At the r²SCAN+D3(BJ) level, BiSeCl (bismuth selenochloride) (P6₃mc) shows a bulk modulus B of 24 GPa.
At the MACE-MPA-0 (machine-learned potential) level, Ca1 Se2 Y1 (P4/mmm) shows a bulk modulus B of 62 GPa.
At the PET-MAD-S 1.6 (machine-learned potential) level, Au2 Cd4 Pd1 (P-4m2) shows a bulk modulus B of 85 GPa.
According to r2SCAN, zinc-blende mercury selenide (F-43m) has a bulk modulus B of 50 GPa. Experiment gives HgSe (F-43m) a bulk modulus of 50 GPa (zincblende).
At the rigid-ion Morse (force field) level, ordered Ba₀.₅Sr₀.₅O (P-3m1) (2 + 2 superlattice) shows a bulk modulus B of 63 GPa.
At the SevenNet-l3i5 (machine-learned potential) level, Fe2CuCo2NiCdGa (P-4m2) (2 + 2 superlattice) shows a bulk modulus B of 145 GPa.
At the SevenNet-0 (machine-learned potential) level, ordered K₀.₅Na₀.₅InAs (Cm) (1 + 1 superlattice) shows a bulk modulus B of 17 GPa.
According to BLYP, InBiSe2 (R-3m) has a bulk modulus B of 30 GPa.
According to PBEsol, As1 Mg1 P1 (C222) (2 + 2 superlattice) has a bulk modulus B of 44 GPa.
At the WC level, B2 Mo₀.₅W₀.₅ (1 + 1 superlattice) shows a bulk modulus B of 308 GPa.
According to PET-OMAD-S (machine-learned potential), W (Im-3m) has a bulk modulus B of 295 GPa. When it is measured, the bulk modulus is 323 GPa (298 K).
At the MACE-MPA-0 (machine-learned potential) level, Hf2 Ru1 Ta2 W1 (Pmm2) (2 + 2 superlattice) shows a bulk modulus B of 200 GPa.
At the PBEsol level, galena (lead sulfide) shows a bulk modulus B of 60 GPa. Measurements on PbS (Fm-3m) find a bulk modulus of 52.9 GPa.
According to PET-OMat-S (machine-learned potential), Al2 Co3 Ga2 Mn1 (P4mm) (2 + 2 superlattice) has a bulk modulus B of 157 GPa.
At the PET-OMat-S (machine-learned potential) level, ZrMnGeC (P-6m2) shows a bulk modulus B of 145 GPa.
At the PBEsol level, C2 Ta1 Zr1 (R-3m) (2 + 2 superlattice) shows a bulk modulus B of 288 GPa.
According to r2SCAN, ordered K₀.₅Na₀.₅CuTe₀.₅Se₀.₅ (P3m1) (1 + 1 superlattice) has a bulk modulus B of 37 GPa.
According to PBEsol, As1 Gd2 O8 V1 (Pmma) (2 + 2 superlattice) has a bulk modulus B of 132 GPa.
According to PET-OMAD-S (machine-learned potential), Mo2 Re2 Ta1 Ti1 (Imm2) (1 + 1 superlattice) has a bulk modulus B of 243 GPa.
At the PET-OMat-S (machine-learned potential) level, ordered IrSn₀.₅Ge₀.₅ (P-3m1) (2 + 2 superlattice) shows a bulk modulus B of 163 GPa.
According to MACE-MPA-0 (machine-learned potential), Ag1 Au1 Cu1 I4 (I-4) has a bulk modulus B of 12 GPa.
At the PET-MAD-S 1.6 (machine-learned potential) level, ordered Ta₀.₅Nb₀.₅Pd (Pccm) (2 + 2 superlattice) shows a bulk modulus B of 186 GPa.
According to SevenNet-0 (machine-learned potential), Bi2 Cu1 Fe3 Sb2 Te4 (Pm) (1 + 1 superlattice) (remark: not the ground state; doubtful: it relaxed to a cell whose proportions differ from the given one's by over 8%) has a bulk modulus B of 29 GPa.
According to SevenNet-l3i5 (machine-learned potential), Co2 P2 Ti1 (P-3m1) has a bulk modulus B of 187 GPa.
According to PET-OMat-S (machine-learned potential), Ag2AlInSe4 (P21) (2 + 2 superlattice) has a bulk modulus B of 41 GPa.
At the MACE-MPA-0 (machine-learned potential) level, SrCoPdGa (P21/m) (2 + 2 superlattice) shows a bulk modulus B of 40 GPa.
At the CHGNet 0.3.0 (machine-learned potential) level, Fe1 K1 O3 (Pm-3m) shows a bulk modulus B of 118 GPa.
According to PET-OMAD-S (machine-learned potential), ordered CdSe₀.₅S₀.₅ (P3m1) (2 + 2 superlattice) has a bulk modulus B of 55 GPa.
At the SevenNet-l3i5 (machine-learned potential) level, Au4 Lu1 Mg2 Y1 Zn4 (P2/c) (2 + 2 superlattice) shows a bulk modulus B of 79 GPa.
According to PET-OMat-S (machine-learned potential), Ag1 Cd1 Fe1 Ni1 Zn4 (Pmm2) (2 + 2 superlattice) has a bulk modulus B of 98 GPa.
According to PET-OMat-S (machine-learned potential), LaCoNi (Imma) has a bulk modulus B of 88 GPa.
According to rev-vdW-DF2, Cl4 Li1 Tl1 (C2/m) has a bulk modulus B of 18 GPa.